Computed values

ordered Rb<sub>0.5</sub>K<sub>0.5</sub>AuSe<sub>0.5</sub>S<sub>0.5</sub> (space group Amm2, orthorhombic), +1% biaxial strain in the (001) plane, other dimensions held / DFT-r2SCAN (remark: without LO-TO splitting) / top zone-centre optical mode: 320 cm⁻¹
HgTe<sub>3</sub>Zn<sub>2</sub> (space group P3m1, trigonal), +2.4% shear strain between [1-100] and [11-20] / Stillinger-Weber (force field) (remark: without LO-TO splitting) / top zone-centre optical mode: 271 cm⁻¹
In4TeSe2S (space group Pm) / rVV10 (remark: without LO-TO splitting) / top zone-centre optical mode: 259 cm⁻¹
cubic sodium antimonide / DFT-PBEsol (remark: without LO-TO splitting) / top zone-centre optical mode: 167 cm⁻¹
15R-silicon carbide, +1.6% biaxial strain in the (11-20) plane, other dimensions held / non-SCC DFTB (tight binding) (remark: without LO-TO splitting) / top zone-centre optical mode: 705 cm⁻¹ [measured: unstrained SiC (15R, R3m): highest zone-centre phonon 965 cm⁻¹ (Raman)]
cesium peroxide (CsO) (space group Cmce, orthorhombic) / DFT-PBEsol (remark: without LO-TO splitting) / top zone-centre optical mode: 839 cm⁻¹ [measured: CsO (Immm): highest zone-centre phonon 742 cm⁻¹ (by Raman scattering)]
GaB2As3 (space group P3m1) / DFT-PBEsol (remark: without LO-TO splitting) / top zone-centre optical mode: 658 cm⁻¹
PdRhYZn (space group F-43m, cubic) / SevenNet-0 (machine-learned potential) (remark: without LO-TO splitting) / top zone-centre optical mode: 152 cm⁻¹
gamma′-Ni3Al (space group Pm-3m), +2% uniaxial strain along [001] / DFT-r2SCAN (remark: without LO-TO splitting) / top zone-centre optical mode: 344 cm⁻¹
PF3 (space group Ama2), at 1.5 GPa / DFT (LDA) (remark: without LO-TO splitting) / top zone-centre optical mode: 831 cm⁻¹
AlIn3P4 (space group P-43m), -3% uniaxial strain along [111], other dimensions held / DFT-PBEsol (remark: without LO-TO splitting) / top zone-centre optical mode: 420 cm⁻¹
S<sub>3</sub>Se<sub>2</sub>TeZn<sub>6</sub> (space group P3m1, trigonal) / DFT-r2SCAN (remark: without LO-TO splitting) / top zone-centre optical mode: 331 cm⁻¹
ZrGeO4 (space group C2/m) / DFT-PBEsol (remark: without LO-TO splitting) / top zone-centre optical mode: 898 cm⁻¹ [measured: ZrGeO4 (I41/a): highest zone-centre phonon 802 cm⁻¹ (powder, Raman spectroscopy)]
AlCo<sub>7</sub> (space group Fm-3m, cubic), -1.5% uniaxial strain along [001] / DFT-PBEsol (remark: without LO-TO splitting) / top zone-centre optical mode: 391 cm⁻¹
ordered Cd<sub>0.8</sub>Hg<sub>0.2</sub>S<sub>0.2</sub>Se<sub>0.8</sub> (space group R3m, rhombohedral), -0.8% biaxial strain in the (0001) plane / DFT-HSE06 (remark: without LO-TO splitting) / top zone-centre optical mode: 276 cm⁻¹
LiPtTi<sub>4</sub> (space group P4/mmm, tetragonal) / DFT-r2SCAN (remark: without LO-TO splitting) / top zone-centre optical mode: 389 cm⁻¹
Bi<sub>2</sub>In<sub>5</sub>PSb<sub>2</sub> (space group R3m, rhombohedral) / DFT-r2SCAN (remark: without LO-TO splitting) / top zone-centre optical mode: 291 cm⁻¹
BeTe<sub>4</sub>Zn<sub>3</sub> (space group I-42m, tetragonal) / DFT-r2SCAN (remark: without LO-TO splitting) / top zone-centre optical mode: 428 cm⁻¹
Al<sub>6</sub>AsBP<sub>6</sub> (space group R3m, rhombohedral) / DFT-PBEsol (remark: without LO-TO splitting) / top zone-centre optical mode: 704 cm⁻¹
HP-clinoenstatite magnesium metasilicate, -2.25% biaxial strain in the (001) plane / DFT-HSE06 (remark: without LO-TO splitting) / top zone-centre optical mode: 1097 cm⁻¹ [measured: unstrained MgSiO3 (R-3): highest zone-centre phonon 802 cm⁻¹ (powder, 293 K, Raman spectroscopy)]
Cu<sub>2</sub>F<sub>6</sub>Te (space group P-31m, trigonal) / DFT-HSE06 (remark: without LO-TO splitting) / top zone-centre optical mode: 482 cm⁻¹
ClGaTe (space group P2<sub>1</sub>/m, monoclinic) / r2SCAN+D3(BJ) (remark: without LO-TO splitting) / top zone-centre optical mode: 398 cm⁻¹
calcium metaniobate (CaNb<sub>2</sub>O<sub>6</sub>) (space group C2/m, monoclinic) / DFT-PBEsol (remark: without LO-TO splitting) / top zone-centre optical mode: 850 cm⁻¹ [measured: CaNb2O6 (Pbcn): highest zone-centre phonon 904 cm⁻¹ (powder, FT-Raman at room temperature)]
CuInPbSeTe<sub>3</sub> (space group P1, triclinic), on the lattice of CuInSnTe3Se / DFT-PBEsol (remark: without LO-TO splitting) / top zone-centre optical mode: 199 cm⁻¹